Computed values

- antifluorite rubidium sulfide in Fm3̄m: DFT (LDA) atomic volume 35.4 Å³ per atom [observed: volume = 37.31 Å³/atom (diffraction)]
- Ge₂PbC₃ in P3m1, -1.5% uniaxial strain along [0001]: DFT-PBEsol atomic volume 14.1 Å³ per atom
- CrTiNbN₃ in P3m1, +2% biaxial strain in the (11-20) plane: PET-OMat-S (machine-learned potential) atomic volume 10.0 Å³ per atom
- ordered Al₀.₅Ga₁.₅O₃ in Cm: DFT-PBEsol atomic volume 10.2 Å³ per atom
- ZnPbO₂ in P4mm, -1% uniaxial strain along [100]: rev-vdW-DF2 atomic volume 16.4 Å³ per atom
- Ruddlesden–Popper La₂Ag₂Ti₃O₁₀, at 2.5 GPa: DFT (LDA) atomic volume 11.6 Å³ per atom [observed: La2Ag2Ti3O10 (I4/mmm) at ambient pressure: volume = 12.43 Å³/atom (diffraction)]
- ScAlP₂ in P3m1: MS2 atomic volume 23.4 Å³ per atom
- smithsonite (zinc carbonate) in R3̄c, at 20 GPa: MACE-MPA-0 (machine-learned potential) atomic volume 8.6 Å³ per atom [observed: ZnCO3 (R-3c) at ambient pressure: volume = 9.39 Å³/atom (diffraction)]
- DyLaNi₂C₄ in Amm2: SevenNet-l3i5 (machine-learned potential) atomic volume 13.1 Å³ per atom
- Fe3NiP4 in Pm, +3% uniaxial strain along [100]: optB88-vdW atomic volume 12.0 Å³ per atom
- titanium dioxide in Pnma, -4.5% biaxial strain in the (001) plane: MACE-MPA-0 (machine-learned potential) atomic volume 16.8 Å³ per atom [observed: unstrained TiO2 (P42/mnm): volume = 10.41 Å³/atom (diffraction)]
- SrCaHfZrO₆ in F4̄3m, at 12 GPa: PET-OMat-S (machine-learned potential) atomic volume 13.3 Å³ per atom
- ordered Cd₀.₇₅Zn₀.₂₅S in Cm, +2.4% uniaxial strain along [100]: DFT-PBEsol atomic volume 23.3 Å³ per atom
- germanium nitride in I4̄3d: DFT (LDA) atomic volume 11.1 Å³ per atom
- ScRuAl2O6 in R3: DFT-PBEsol atomic volume 9.8 Å³ per atom
- SnCSi₂O₈ in C2, at 2 GPa: DFT-PBE atomic volume 12.1 Å³ per atom
- Ti3Ta3Al2C4 in P-3m1, -0.8% biaxial strain in the (11-20) plane: DFT-PBE atomic volume 13.0 Å³ per atom
- NbPtSe2Te2 in P2/m: DFT-PBE atomic volume 26.8 Å³ per atom
- MnO2 in P42nm: PET-OMat-S (machine-learned potential) atomic volume 9.8 Å³ per atom [observed: MnO2 (P42/mnm): volume = 9.30 Å³/atom (diffraction)]
- vanadium monoselenide in Cmcm, at 2 GPa: MACE-MPA-0 (machine-learned potential) (remark: doubtful: it relaxed to a cell whose proportions differ from the given one's by over 8%) atomic volume 17.5 Å³ per atom [observed: VSe (P63/mmc) at ambient pressure: volume = 16.59 Å³/atom (diffraction)]
- In₄P₂AsSb in R3m: GFN1-xTB (tight binding) atomic volume 28.6 Å³ per atom
- Cr₅Te₈ in P3̄m1, +1% biaxial strain in the (0001) plane: DFT-PBE atomic volume 25.8 Å³ per atom
- ordered W₀.₇₅Mo₀.₂₅B₂ in P3m1, +1.6% uniaxial strain along [0001]: MACE-MPA-0 (machine-learned potential) atomic volume 9.4 Å³ per atom
- Sn₂NTe in Pmm2: DFT-PBE atomic volume 23.8 Å³ per atom
- alpha-hafnium nitride bromide, at 2 GPa: PBE+D3(BJ) atomic volume 19.9 Å³ per atom [observed: HfNBr (Pmmn) at ambient pressure: volume = 21.12 Å³/atom (diffraction)]
- W2PtAl5 in P4/mmm: DFT-PBEsol atomic volume 15.0 Å³ per atom
- Mn₂Ni₂Nb₂O₉ in P3̄c1: PBE+U atomic volume 11.5 Å³ per atom
- fluorite cadmium fluoride in Fm3̄m, at 4 GPa: DFT-PBEsol atomic volume 12.6 Å³ per atom [observed: CdF2 (Fm-3m) at ambient pressure: volume = 13.03 Å³/atom (diffraction)]
- monoclinic zirconia in P2₁/c: DFT-PBEsol atomic volume 11.6 Å³ per atom [observed: volume = 11.88 Å³/atom (diffraction)]
- LiCoRhF6 in P42nm: PBE+U atomic volume 11.6 Å³ per atom
- palmierite-type Ba₃Nb₂O₈ in R3̄m: DFT-PBEsol atomic volume 17.1 Å³ per atom [observed: volume = 17.29 Å³/atom (diffraction)]
- ordered Sc₀.₂₅Al₀.₇₅N in Cm, +1% biaxial strain in the (100) plane: DFT-r2SCAN atomic volume 11.4 Å³ per atom